Simulation summary

## Ca₃Mg₄In₄ (space group No. 71)
DFT-r2SCAN results
electron phonon coupling lambda: 0.42
three lowest branches share of lambda: 32 %
superconducting temperature: 0.23 K
superconducting temperature anisotropic: 0.29 K
superconducting temperature by McMillan's formula: 0.28 K
superconducting temperature by Allen and Dynes formula: 0.29 K

## Ba₂Bi₃ (space group No. 71)
PBEsol + spin-orbit coupling results
electron phonon coupling lambda: 0.66
three lowest branches share of lambda: 37 %
superconducting temperature: 1.3 K
superconducting temperature anisotropic: 1.5 K
superconducting temperature by McMillan's formula: 1.5 K
superconducting temperature by Allen and Dynes formula: 1.5 K
measured: superconducting temperature 4.4 K

## Y₄CN (space group No. 74)
DFT-r2SCAN results
electron phonon coupling lambda: 0.30
three lowest branches share of lambda: 9 %
superconducting temperature: 0.00 K
superconducting temperature anisotropic: 0.00 K
Sommerfeld coefficient with phonon enhancement: 11 mJ/(K² mol of formula units)
states of both spins at Fermi level: 0.58 per eV per atom

## YZr₄N₄ (space group No. 87)
DFT-r2SCAN results
electron phonon coupling lambda: 0.56
three lowest branches share of lambda: 11 %
superconducting temperature: 4.0 K
superconducting temperature anisotropic: 5.8 K
superconducting temperature by McMillan's formula: 4.6 K
superconducting temperature by Allen and Dynes formula: 4.7 K

## skutterudite LaPt₄Ge₁₂
DFT-r2SCAN results
electron phonon coupling lambda: 1.24
three lowest branches share of lambda: 20 %
superconducting temperature: 12 K
superconducting temperature anisotropic: 12 K
superconducting temperature by McMillan's formula: 11 K
superconducting temperature by Allen and Dynes formula: 12 K
measured: superconducting temperature 8.27 K (filled skutterudite)

## Ca₂Ni₁₂P₇ (space group No. 174)
DFT-r2SCAN results
electron phonon coupling lambda: 0.51
three lowest branches share of lambda: 17 %
superconducting temperature: 1.4 K
superconducting temperature anisotropic: 1.5 K
superconducting temperature by McMillan's formula: 1.7 K
superconducting temperature by Allen and Dynes formula: 1.7 K

## Rh₂Al₅ (space group No. 194)
DFT-r2SCAN results
electron phonon coupling lambda: 0.13
three lowest branches share of lambda: 7 %
superconducting temperature: 0.00 K
superconducting temperature anisotropic: 0.00 K
Sommerfeld coefficient with phonon enhancement: 1.6 mJ/(K² mol of formula units)
states of both spins at Fermi level: 0.09 per eV per atom

## YScAu₄ (space group No. 123)
DFT-r2SCAN results
electron phonon coupling lambda: 0.19
three lowest branches share of lambda: 26 %
superconducting temperature: 0.00 K
superconducting temperature anisotropic: 0.00 K
Sommerfeld coefficient with phonon enhancement: 5.7 mJ/(K² mol of formula units)
states of both spins at Fermi level: 0.34 per eV per atom

## EuCo₂Si₂ (space group No. 139)
DFT-PBEsol results
electron phonon coupling lambda (carriers by spin, minority): 0.27
transport electron phonon coupling (carriers by spin, minority): 0.27

## Mg2Pt (space group I4/mcm)
DFT-r2SCAN results
electron phonon coupling lambda: 0.20
three lowest branches share of lambda: 27 %
superconducting temperature: 0.00 K
superconducting temperature anisotropic: 0.00 K
Sommerfeld coefficient with phonon enhancement: 2.3 mJ/(K² mol of formula units)
states of both spins at Fermi level: 0.27 per eV per atom

## ScAg₃ (space group No. 59)
DFT-r2SCAN results
electron phonon coupling lambda: 0.21
three lowest branches share of lambda: 22 %
superconducting temperature: 0.00 K
superconducting temperature anisotropic: 0.00 K
Sommerfeld coefficient with phonon enhancement: 5.0 mJ/(K² mol of formula units)
states of both spins at Fermi level: 0.44 per eV per atom

## Cu3Au-type TiPt₃
PBEsol + spin-orbit coupling results
electron phonon coupling lambda: 0.09
three lowest branches share of lambda: 26 %
superconducting temperature: 0.00 K
superconducting temperature anisotropic: 0.00 K
Sommerfeld coefficient with phonon enhancement: 2.4 mJ/(K² mol of formula units)
states of both spins at Fermi level: 0.23 per eV per atom

## MgIn (space group No. 123)
DFT-r2SCAN results
electron phonon coupling lambda: 0.49
three lowest branches share of lambda: 73 %
superconducting temperature: 0.67 K
superconducting temperature anisotropic: 0.70 K
superconducting temperature by McMillan's formula: 0.78 K
superconducting temperature by Allen and Dynes formula: 0.80 K

## Hf5Si3 (space group P63/mcm)
DFT-r2SCAN results
electron phonon coupling lambda: 0.28
three lowest branches share of lambda: 8 %
superconducting temperature: 0.00 K
superconducting temperature anisotropic: 0.00 K
Sommerfeld coefficient with phonon enhancement: 8.5 mJ/(K² mol of formula units)
states of both spins at Fermi level: 0.35 per eV per atom

## Zr₆Pd₇Al₁₆ (space group No. 225)
DFT-r2SCAN results
electron phonon coupling lambda: 0.33
three lowest branches share of lambda: 37 %
superconducting temperature: 0.00 K
superconducting temperature anisotropic: 0.00 K
Sommerfeld coefficient with phonon enhancement: 21 mJ/(K² mol of formula units)
states of both spins at Fermi level: 0.23 per eV per atom

## BaGe6 (space group Cmcm)
DFT-r2SCAN results
electron phonon coupling lambda: 0.66
three lowest branches share of lambda: 18 %
superconducting temperature: 2.6 K
superconducting temperature anisotropic: 2.8 K
superconducting temperature by McMillan's formula: 2.9 K
superconducting temperature by Allen and Dynes formula: 3.0 K

## HfCo₂Si₂ (space group No. 139)
DFT-r2SCAN results
electron phonon coupling lambda: 0.22
three lowest branches share of lambda: 39 %
superconducting temperature: 0.00 K
superconducting temperature anisotropic: 0.00 K
Sommerfeld coefficient with phonon enhancement: 5.7 mJ/(K² mol of formula units)
states of both spins at Fermi level: 0.40 per eV per atom

## Y₄Ag₃Al (space group No. 123)
DFT-r2SCAN results
electron phonon coupling lambda: 0.47
three lowest branches share of lambda: 31 %
superconducting temperature: 0.45 K
superconducting temperature anisotropic: 0.49 K
superconducting temperature by McMillan's formula: 0.54 K
superconducting temperature by Allen and Dynes formula: 0.55 K

## NiAs-type ScTe (space group P63/mmc)
PBEsol + spin-orbit coupling results
electron phonon coupling lambda: 0.37
three lowest branches share of lambda: 46 %
superconducting temperature: 0.11 K
superconducting temperature anisotropic: 0.12 K
superconducting temperature by McMillan's formula: 0.13 K
superconducting temperature by Allen and Dynes formula: 0.14 K

## LaMg₂Sb₂ (space group No. 164)
DFT-r2SCAN results
electron phonon coupling lambda: 0.44
three lowest branches share of lambda: 58 %
superconducting temperature: 0.33 K
superconducting temperature anisotropic: 0.36 K
superconducting temperature by McMillan's formula: 0.38 K
superconducting temperature by Allen and Dynes formula: 0.39 K

## Zr₆Pt₇Al₁₆ (space group No. 225)
DFT-r2SCAN results
electron phonon coupling lambda: 0.53
three lowest branches share of lambda: 23 %
superconducting temperature: 1.3 K
superconducting temperature anisotropic: 1.8 K
superconducting temperature by McMillan's formula: 1.5 K
superconducting temperature by Allen and Dynes formula: 1.6 K

## Y₃GaSi₃ (space group No. 44)
DFT-r2SCAN results
electron phonon coupling lambda: 0.27
three lowest branches share of lambda: 20 %
superconducting temperature: 0.00 K
superconducting temperature anisotropic: 0.00 K
Sommerfeld coefficient with phonon enhancement: 7.1 mJ/(K² mol of formula units)
states of both spins at Fermi level: 0.34 per eV per atom

## B2 RuSi
DFT-r2SCAN results
electron phonon coupling lambda: 0.15
three lowest branches share of lambda: 74 %
superconducting temperature: 0.00 K
superconducting temperature anisotropic: 0.00 K
Sommerfeld coefficient with phonon enhancement: 0.61 mJ/(K² mol of formula units)
states of both spins at Fermi level: 0.11 per eV per atom

## ScGa2 (space group Imma)
DFT-r2SCAN results
electron phonon coupling lambda: 0.42
three lowest branches share of lambda: 22 %
superconducting temperature: 0.43 K
superconducting temperature anisotropic: 0.58 K
superconducting temperature by McMillan's formula: 0.50 K
superconducting temperature by Allen and Dynes formula: 0.50 K

## beta′-AgZn (space group Pm-3m)
DFT-r2SCAN results
electron phonon coupling lambda: 0.40
three lowest branches share of lambda: 72 %
superconducting temperature: 0.15 K
superconducting temperature anisotropic: 0.16 K
superconducting temperature by McMillan's formula: 0.18 K
superconducting temperature by Allen and Dynes formula: 0.18 K

## La2Ru3RhGe4 (space group P-4m2)
DFT-r2SCAN results
electron phonon coupling lambda: 0.28
three lowest branches share of lambda: 20 %
superconducting temperature: 0.00 K
superconducting temperature anisotropic: 0.00 K
Sommerfeld coefficient with phonon enhancement: 12 mJ/(K² mol of formula units)
states of both spins at Fermi level: 0.40 per eV per atom

## Pt₄Si (space group No. 129)
PBEsol + spin-orbit coupling results
electron phonon coupling lambda: 0.22
three lowest branches share of lambda: 22 %
superconducting temperature: 0.00 K
superconducting temperature anisotropic: 0.00 K
Sommerfeld coefficient with phonon enhancement: 6.0 mJ/(K² mol of formula units)
states of both spins at Fermi level: 0.41 per eV per atom

## MgIn7 (space group Fm-3m)
DFT-r2SCAN results
electron phonon coupling lambda: 0.85
three lowest branches share of lambda: 24 %
superconducting temperature: 3.0 K
superconducting temperature anisotropic: 3.1 K
superconducting temperature by McMillan's formula: 3.2 K
superconducting temperature by Allen and Dynes formula: 3.4 K

## Sc₅GeS₅ (space group No. 12)
DFT-r2SCAN results
electron phonon coupling lambda: 0.18
three lowest branches share of lambda: 7 %
superconducting temperature: 0.00 K
superconducting temperature anisotropic: 0.00 K
Sommerfeld coefficient with phonon enhancement: 6.5 mJ/(K² mol of formula units)
states of both spins at Fermi level: 0.21 per eV per atom

## BaNi2P4 (space group Immm)
DFT-r2SCAN results
electron phonon coupling lambda: 0.28
three lowest branches share of lambda: 15 %
superconducting temperature: 0.00 K
superconducting temperature anisotropic: 0.00 K
Sommerfeld coefficient with phonon enhancement: 5.7 mJ/(K² mol of formula units)
states of both spins at Fermi level: 0.27 per eV per atom

## BaRu2P2 (space group I4/mmm)
DFT-r2SCAN results
electron phonon coupling lambda: 0.23
three lowest branches share of lambda: 22 %
superconducting temperature: 0.00 K
superconducting temperature anisotropic: 0.00 K
Sommerfeld coefficient with phonon enhancement: 4.8 mJ/(K² mol of formula units)
states of both spins at Fermi level: 0.33 per eV per atom

## Ta2Si (space group I4/mcm)
DFT-r2SCAN results
electron phonon coupling lambda: 0.40
three lowest branches share of lambda: 38 %
superconducting temperature: 0.28 K
superconducting temperature anisotropic: 0.37 K
superconducting temperature by McMillan's formula: 0.31 K
superconducting temperature by Allen and Dynes formula: 0.31 K